Simulation summary

monoclinic Pb₃S₄Sn in C2/m / HSE06 / calculated band gap 0.60 eV
VMoGe4 in C2/m / HISS / calculated band gap 0.00 eV
rhombohedral magnesium selenide (MgSe) in R3m, +2% strain applied along the [11̄00] axis / r2SCAN / mean atomic volume 26.5 Å3/atom
alpha-silver gallate in R3̄m, external pressure of 10 GPa / HSE06 / calculated direct band gap 3.764 eV [experiment: AgGaO2 (Pna21) at ambient pressure: band gap 2.2 eV (powder)]
Mn4SSe3 in Cm, on the lattice of Zn4SSe3 / r²SCAN+rVV10 / net spin moment 2.49 μB per atom
tetragonal AlF₅Na₂ in P4/mmm / PBEsol / mean atomic volume 13.5 Å3/atom
W2IrCu in I4/mmm / r2SCAN / formation energy from the elements 0.16 eV per atom
cubic InMnPd₂ in Fm3̄m, +0.75% biaxial strain parallel to (001) / LDA / mean atomic volume 15.2 Å3/atom
tetragonal CoTi₂ in I4/mcm / HSEsol / calculated band gap 0.00 eV [experiment: CoTi2 (Fd-3m): band gap 0 eV (a metal, no gap)]
cubic CrGaMn₂ in Fm3̄m / r2SCAN (remark: doubtful: the run may have ended in a false, metastable or unconverged electronic or spin state) / mean atomic volume 15.4 Å3/atom
orthorhombic BrF₂K₃ in Immm / LDA / calculated direct band gap 4.282 eV
rhombohedral BInP₂ in R3m / PET-OMAD-S (machine-learned potential) / Voigt–Reuss–Hill shear modulus 44.53 GPa / E_VRH 114.3 GPa / elastic stiffness c11 125.2 GPa / elastic stiffness c12 50.12 GPa / elastic stiffness c13 61.62 GPa / elastic stiffness c33 230.3 GPa
monoclinic AgCsO₂ in C2/c / PBEsol / frequency of the lowest Γ-point optical mode (negative values denote imaginary frequencies) 49.29 cm⁻¹ / mean high-frequency relative permittivity 3.867 / directionally averaged long-wavelength refractive index 1.966
rhombohedral ordered Mg₀.₇₅Zn₀.₂₅O in R3̄m / RPA@r²SCAN / energy difference ΔE with respect to the Pm3̄m phase -2.57 meV per atom
SrGeF6 in Fm-3m / PBEsol / effective mass of electrons 0.67 m_0
B1 scandium monosulphide, -2.25% uniaxial deformation along [001], cell otherwise fixed / PBEsol / average DOS within approximately ±0.2 eV of the Fermi level 0.488 states/eV per atom / mean Fermi speed 7.679 10⁵ m/s / E(ε) − E(0) 8.344 meV per atom / axial stress under uniaxial loading (tensile positive) -7.211 GPa
monoclinic Se₂Te in C2 / HSE06+D3 / calculated band gap 1.58 eV
rhombohedral Al₂As₅B₂In in R3m / PBE0-1/3 / calculated band gap 1.44 eV
orthorhombic ordered TiAuIn₀.₅Ga₁.₅ in Fmmm / PBEsol / average DOS within approximately ±0.4 eV of the Fermi level 0.493 states/eV per atom / Voigt–Reuss–Hill shear modulus 51.25 GPa / E_VRH 135.5 GPa / maximum phonon frequency at Γ (simulation cell) 263.9 cm⁻¹ / formation energy referenced to the P4/mmm phases of TiAuIn₂ and TiAuGa₂ 29.40 meV per atom / Poisson's ratio from the Hill-averaged bulk and shear moduli 0.322
trigonal Se₆SnTaZr in P3m1 / HSE06 (remark: doubtful: it includes the strain energy of another functional's geometry) / formation energy from the elements -0.90 eV per atom
orthorhombic Cd₃MnO₄ in Pmmm / AM05 / average DOS within approximately ±0.4 eV of the Fermi level 0.116 states/eV per atom / largest local magnetic moment (spin contribution) 4.334 μ_B
tetragonal CaCo₂Ge₂ in I4/mmm / PBEsol / frequency of the lowest Γ-point optical mode (negative values denote imaginary frequencies) 147.6 cm⁻¹
GaAs in I4mm / r2SCAN / frequency of the lowest Γ-point optical mode (negative values denote imaginary frequencies) 153.3 cm⁻¹
rhombohedral F₆In₂RbY in R3 / PBEsol / average nearest-neighbor distance ⟨d_NN⟩ 2.289 Å / unit-cell parameter a 6.702 Å / mean first-shell distance at the F site 2.180 Å